Computed values

With EDIP (force field), we obtain for zinc-blende silicon carbide (-1% biaxial strain in the (001) plane) a volume of 10.2 Å^3/atom. In experiments on unstrained SiC (F-43m), the volume is 10.35 Å³/atom (diffraction). With MEAM (force field), we obtain for Cu3Au-type Ni3Mn (+1% biaxial strain in the (111) plane) a volume of 11.4 Å^3/atom. As measured, unstrained Ni3Mn (Pm-3m) has a volume of 11.60 Å³/atom (diffraction).